CsNaSe (P4/nmm): theory against experiment

Lattice constant c: calculated: DFT (PBE) 8.228 Å; DFT (PBEsol) 8.515 Å; DFT (r2SCAN) 8.125 Å | experiment: 8.087 Å (diffraction)
Volume: calculated: DFT (PBEsol) 32.6 Å³/atom; revPBE 43.75 Å³/atom; GAM 36.42 Å³/atom; PET-OMat-S (machine-learned potential) 40.99 Å³/atom; WC 35.76 Å³/atom; TM 32.8 Å³/atom; PET-OMAD-S+D3(BJ) (machine-learned potential) 30.45 Å³/atom; MACE-MPA-0 (machine-learned potential) 34.39 Å³/atom; r2SCAN+rVV10 32.8 Å³/atom; DFT (PBE) 34.68 Å³/atom; DFT (r2SCAN) 33.72 Å³/atom; hybrid DFT (HSE06) 33.84 Å³/atom; PET-OMAD-S (machine-learned potential) 32.63 Å³/atom; DFT-LDA 30.6 Å³/atom | experiment: 33.56 Å³/atom (diffraction)
Lattice constant a: calculated: DFT (r2SCAN) 4.989 Å; DFT (PBE) 5.03 Å; DFT (PBEsol) 5.093 Å | experiment: 4.99 Å (diffraction)